First-principles data

Compound; Symmetry; System; Theory; Remark; Result; expt.
K₂TlAsCl₆; R3; +0.8% biaxial strain in the (11-20) plane; DFT (r2SCAN); without LO-TO splitting; highest zone-center phonon 256 cm-1; -
BaIrRhB2; I-4m2; -; DFT (r2SCAN); -; volume 17.6 Å³/atom; -
half-Heusler ZrPtSn; -; -1.5% uniaxial strain along [001]; DFT (r2SCAN); -; volume 21.5 Å³/atom; -
AsScSeTe₂; R3̄m; -; optPBE-vdW; -; hole mass (harmonic mean over directions) 0.184 m_e; -
In₆P₃As₂Sb; P4̄m2; -; PET-MAD-S 1.6 (machine-learned potential); -; volume 28.0 Å³/atom; -
Ca₂NbO₄; I4/mmm; -; SCAN+rVV10; -; volume 13.4 Å³/atom; -
LaPd₄Zn; F4̄3m; -; r²SCAN+D3(BJ); -; formation energy -0.61 eV/atom; -
MgScCoNi₃; R3m; -; DFT (PBEsol); -; formation energy -0.35 eV/atom; -
In; Cmcm; -; hybrid DFT (HSE06); -; volume 26.9 Å³/atom; In (I4/mmm): volume = 26.02 Å³/atom (diffraction)
SbGaS₃; R3c; -; WC; -; hole mass (harmonic mean over directions) 0.441 m_e; -
LuIn3C6N12; R3; -; PET-MAD-S 1.6 (machine-learned potential); -; "transverse speed of sound in a polycrystal 2.657 km/s; elastic Debye temperature 365.3 K"; -
GaAl₂PSb₂; P3m1; +2.4% biaxial strain in the (0001) plane; MS-B86bl; -; volume 27.9 Å³/atom; -